crystal; symmetry; functional; remark; formation energy per atom [eV atom⁻¹]; measured
Hf5TiZr2O2; I4/mmm; HSE06 hybrid DFT; doubtful: it includes the strain energy of another functional's geometry; -1.1; -
La2PdNiSb2; P-6m2; r2SCAN meta-GGA; -; -1.1; -
HfPd3; R-3m; DFT-LDA; doubtful: it includes the strain energy of another functional's geometry; -0.9; HfPd3 (P63/mmc): formation enthalpy -354 kJ/mol (powder, direct synthesis calorimetry)
KCuTe; P63/mmc; BLYP; doubtful: it includes the strain energy of another functional's geometry; -0.7; -